With PET-OMat-S (machine-learned potential), we obtain for ScInN2 [R3m] (+2.25% uniaxial deformation along [11-20], cell otherwise fixed) an energy relative to the unstrained cell of 5.020 meV/atom and a uniaxial stress, positive in tension of 4.566 GPa. Experiment gives unstrained SiS2 (I-42d) a volume of 21.34 Å³/atom (diffraction). Calculations on tetragonal SiS2 [I-42d] (-1.5% biaxial strain in the (001) plane) with PET-OMat-S (machine-learned potential) yield a volume of 23 Å³ per atom.